PBE0 run on wurtzite mercuric sulfide finished: volume = 26.0 Å³/atom [observed: HgS (F-43m): volume = 25.05 Å³/atom (diffraction)]
HSE06+D3(BJ) run on C₁₂H₄I₄O₂S₄ [P-1], at 4.5 GPa finished: volume = 13.8 Å³/atom [observed: C12H4I4O2S4 (P-1) at ambient pressure: volume = 17.76 Å³/atom (300 K, diffraction)]
GGA-PBEsol run on Ni₂Sc [Fd-3m] finished: volume = 13.2 Å³/atom [observed: volume = 13.72 Å³/atom (diffraction)]
CHGNet 0.3.0 (machine-learned potential) run on LaNi [Cmcm], +2% biaxial strain in the (001) plane finished: volume = 23.2 Å³/atom
PET-OMat-S (machine-learned potential) run on CrNiSn [F-43m] (remark: not the ground state) finished: volume = 17.0 Å³/atom
r²SCAN+D3(BJ) run on C4H6N6O3 [C2/c], -2.4% biaxial strain in the (001) plane finished: volume = 9.3 Å³/atom [observed: unstrained C4H6N6O3 (C2/c): volume = 9.76 Å³/atom (100 K, diffraction)]
GGA-PBEsol run on FeB-type hafnium monosilicide [Pnma] finished: volume = 16.7 Å³/atom [observed: volume = 16.97 Å³/atom (diffraction)]
r²SCAN run on Pb₅SSe₂Te₂ [Imm2] finished: volume = 31.1 Å³/atom
MS-PBEl run on LiS (lithium persulfide) [P6₃/mmc], +1.5% biaxial strain in the (0001) plane finished: volume = 17.3 Å³/atom
GFN1-xTB (tight binding) run on In3GaN3Sb [P3m1] (remark: doubtful: this method may have relaxed the cell to another structure than the given one) finished: volume = 17.2 Å³/atom
r²SCAN run on As₂La₈SSeTe₄ [C2/m] finished: volume = 31.2 Å³/atom
PET-OMat-S (machine-learned potential) run on LiLuNiPb [F-43m] finished: volume = 17.6 Å³/atom
r²SCAN run on Mo₃Nb₅ [P4/mmm], at 15 GPa finished: volume = 16.0 Å³/atom
PET-MAD-S 1.6 (machine-learned potential) run on Ag₃InY₄ [P4/mmm] finished: volume = 24.6 Å³/atom
PET-OMat-S (machine-learned potential) run on Cu₂GeTe₃ (copper germanium telluride) [Imm2] finished: volume = 27.5 Å³/atom
GGA-PBEsol run on Nb5MoCo4 [P4/mmm] finished: volume = 14.2 Å³/atom
r²SCAN+rVV10 run on Co₂Ge₄Pt [R-3m] finished: volume = 14.7 Å³/atom
r²SCAN+D4 run on AgAl₂CuSe₄ [I-42m] finished: volume = 22.8 Å³/atom
r²SCAN run on CMn₃P [Cmcm] finished: volume = 10.8 Å³/atom
MACE-MPA-0 (machine-learned potential) run on Cd₂Mg₅S₇ [R3m] finished: volume = 24.1 Å³/atom
MACE-MPA-0 (machine-learned potential) run on Al7As4Sb3 [R3] finished: volume = 25.8 Å³/atom
GGA-PBEsol run on Fe₃MnNiPd₃ [Pmm2] finished: volume = 12.8 Å³/atom
HSE06 run on RbCaSbBr6 [P-31c] finished: volume = 40.4 Å³/atom
PET-OMat-S (machine-learned potential) run on Be4Hg3S6Se [R3m] finished: volume = 19.7 Å³/atom